First-principles data

At the DFT-HSE06 level, the (110) surface of CsCl-type RbI [Pm-3m] (18.5 Å film) shows a theoretical smallest direct gap of 4.224 eV. In experiments on bulk RbI (Fm-3m), the band gap is 5.8 eV.